DFT results

Formula	Space group	System	measured	Functional	Remark	Result
SnPt6Ti	R-3m	(0001)-oriented surface, sites: 2	-	RPA, on RPBE's structures	-	CO adsorption energy E_ads calculated within the random-phase approximation (RPA) -0.94 eV
Nb4BaO6	P4/mmm	-	-	DFT-r2SCAN	-	mean atomic volume 13.1 Å3/atom
NaZr3O2N2	R-3m	-	-	DFT-r2SCAN	-	elastic shear modulus 95 GPa; elastic modulus 237 GPa
Pd2CuB	Cmcm	-	-	DFT-r2SCAN	-	ΔEf -0.15 eV atom⁻¹
Ta2Hf3N6	P-3m1	(0001)-oriented surface	-	DFT-r2SCAN	-	surface formation energy 0.04 J m-2
NiAs-type SnCu	-	(11-22)-oriented surface, slab: large	-	DFT-r2SCAN	-	S adsorption energy (r2SCAN) -0.73 eV
NbMgYCaO6	P2_1	-	-	DFT-r2SCAN	-	mean atomic volume 11.8 Å3/atom
Sc10C3O8	R-3m	face: (1 0 13)	-	DFT-r2SCAN	-	area-averaged γ of the equilibrium crystal shape (ECS) 0.61 J m-2; percentage of total facet area from the dominant form in the equilibrium morphology 69 %; flatness of the equilibrium crystal habit 4.66; elongation of the equilibrium morphology 1; Wulff crystal sphericity 0.61; formation energy at a particle size of 5 nm -2.615 eV atom⁻¹
TcVSi4	P2_1/m	-	-	DFT-r2SCAN	-	mass density 5.43 g/cm³; E_hull (compound itself excluded from the hull) 28 meV per atom; cohesive energy 5.41 eV atom⁻¹; Fermi-level density of states 0.17 per eV per atom
Ti2ZrSc2N5	R-3m	-	-	DFT-PBEsol	-	elastic shear modulus 183 GPa; elastic modulus 444 GPa
TaCoGe	Pnma	-	-	DFT-r2SCAN	-	mean atomic volume 13.8 Å3/atom
TaTi4C4	I4/m	-	-	DFT-r2SCAN	-	K0 227 GPa
Ba4RuO5	Immm	-	-	SCAN	-	mean atomic volume 19.1 Å3/atom
TaZr2N3	I4/mmm	-	-	DFT-r2SCAN	-	elastic shear modulus 150 GPa; elastic modulus 383 GPa
NbSn2	Fddd	-	-	DFT-r2SCAN	-	elastic shear modulus 49 GPa; elastic modulus 128 GPa
TmAl2Ge2	P4/nmm	(113) surface	-	DFT-r2SCAN	-	surface formation energy 0.55 J m-2
Sr8Ca8Y7Ru8O48B	P1	-	-	DFT-r2SCAN	-	mean atomic volume 13.2 Å3/atom
GaZn5Ir9Si3	P3m1	-	-	DFT-r2SCAN	-	elastic shear modulus 103 GPa; elastic modulus 273 GPa
Cu4MgTh	F-43m	-	-	DFT-r2SCAN	-	mean atomic volume 16.1 Å3/atom
Al2Ti3Si4	Imm2	-	-	DFT-r2SCAN	-	ΔEf -0.54 eV atom⁻¹
K2Mg2(SO4)3 (sulfate of potash magnesia)	P2_13	-	density 2.83 g/cm³ (langbeinite, 298 K)	DFT-r2SCAN	-	mass density 2.82 g/cm³; E_hull (compound itself excluded from the hull) -28 meV per atom; cohesive energy 4.65 eV atom⁻¹
LaSe2 (lanthanum diselenide)	P2_1/c	-	-	the study of doping limits (r2SCAN, against HSE06's band edges)	-	VBM-referenced Fermi energy at the hole-doping limit -0.59 eV
LiGaSi2O6	C2/c	-	-	DFT-HSE06	-	calculated electronic band gap 6.48 eV
NbSe2	P63/mmc	-	volume 21.44 Å³/atom (diffraction)	vdW-DF-cx	-	mean atomic volume 20.9 Å3/atom
Pt3W	Pmmn	(001)-oriented surface	-	DFT-r2SCAN	-	surface formation energy 2.01 J m-2
1T-moly disulfide	-	(10-13)-oriented surface	-	r2SCAN+rVV10	perhaps lowered by a distortion	surface formation energy 0.29 J m-2
Be3B13N15	R3m	(10-11)-oriented surface	-	DFT-r2SCAN	may be polar	surface formation energy 2.39 J m-2
Ta3Si	Cmcm	-	-	DFT-r2SCAN	-	elastic shear modulus 104 GPa; elastic modulus 268 GPa
ZrSc3As4	P4/mmm	-	-	DFT-r2SCAN	-	K0 101 GPa
Nb3SeS3	P21/m	-	-	r2SCAN+rVV10	-	magnetization M 0.00 Bohr magnetons per atom
Dion–Jacobson layered perovskite Nb3Sr2CsO10	-	-	-	DFT-r2SCAN	-	ΔEf -3.07 eV atom⁻¹
NaLiCdSnS4	P2/c	(20-1) surface	-	r2SCAN+rVV10	-	CBM depth below vacuum (semi-local functional) 3.88 eV; ionisation energy I at the semilocal level 5.55 eV